{"compound": "PbBiSe2", "space_group": "R-3m", "method": "r2SCAN", "calculated band gap [eV]": 0.00}
{"compound": "ZnAl2As4", "space_group": "Pna21", "method": "HSE06", "calculated band gap [eV]": 1.90}
{"compound": "titanium oxyfluoride (TiOF2)", "space_group": "P4mm", "measured": "TiOF2 (cubic, Pm-3m): band gap = 2.97 eV (powder, UV-Vis diffuse reflectance)", "method": "HSE06", "calculated band gap [eV]": 4.84}
{"compound": "MgCuGa5", "space_group": "P4/mmm", "method": "r2SCAN", "calculated band gap [eV]": 0.00}
{"compound": "NaAuSe", "space_group": "Cmcm", "method": "HSE06", "calculated band gap [eV]": 2.62}
{"compound": "KNa2Nb2O2(PO4)3", "space_group": "C2/c", "method": "HSE06", "calculated band gap [eV]": 3.87}
{"compound": "KI3O8", "space_group": "P-421m", "method": "DD-r2SCANH with spin-orbit coupling", "calculated band gap [eV]": 5.55}
{"compound": "NaLi2Br3", "space_group": "Cc", "method": "r2SCAN", "calculated band gap [eV]": 5.00}
{"compound": "In2SiF6", "space_group": "Fm-3m", "method": "r2SCAN+rVV10", "calculated band gap [eV]": 3.93}
{"compound": "CaCuAs", "space_group": "P63/mmc", "method": "HSE06", "calculated band gap [eV]": 0.52}
{"compound": "sodium hydroxide (NaOH)", "space_group": "R3m", "method": "PBE0", "calculated band gap [eV]": 5.62}
{"compound": "CdSb2Br2", "space_group": "P-3m1", "system": "start: r²SCAN", "method": "GW (G0W0@r2SCAN)", "calculated band gap [eV]": 1.62}
{"compound": "HgTeO4", "space_group": "P2/c", "method": "r2SCAN+rVV10", "calculated band gap [eV]": 1.33}
{"compound": "LaNi2B2C2", "space_group": "I4/mmm", "method": "PBE", "calculated band gap [eV]": 0.00}
{"compound": "NiSi4", "space_group": "R-3m", "system": "non-spin-polarized", "method": "r2SCAN", "calculated band gap [eV]": 0.00}
{"compound": "ScZn3P3", "space_group": "R3m", "method": "HSE06", "calculated band gap [eV]": 0.66}
{"compound": "tetragonal KN3", "space_group": "I4/mcm", "method": "HSE06", "calculated band gap [eV]": 5.52}
{"compound": "CaLaO(BO3)", "space_group": "P-62m", "method": "HSE06", "calculated band gap [eV]": 4.89}
{"compound": "TlAg3TiSe4", "space_group": "P-43m", "method": "HSE06", "calculated band gap [eV]": 2.17}
{"compound": "CaSnI4", "space_group": "Pmm2", "method": "HSE06+D3", "calculated band gap [eV]": 1.78}
{"compound": "ZnWN2", "space_group": "P63/mmc", "method": "an optimally tuned hybrid with spin-orbit coupling", "calculated band gap [eV]": 0.89}
{"compound": "lead bromide iodide (PbIBr)", "space_group": "Pnma", "method": "HSE06", "calculated band gap [eV]": 3.26}
{"compound": "NbO2(ClO2)", "space_group": "P21", "method": "HSE06", "calculated band gap [eV]": 3.54}
{"compound": "WO3", "space_group": "P6mm", "measured": "WO3 (P21/c): band gap = 2.7 eV", "method": "HSE06", "calculated band gap [eV]": 3.73}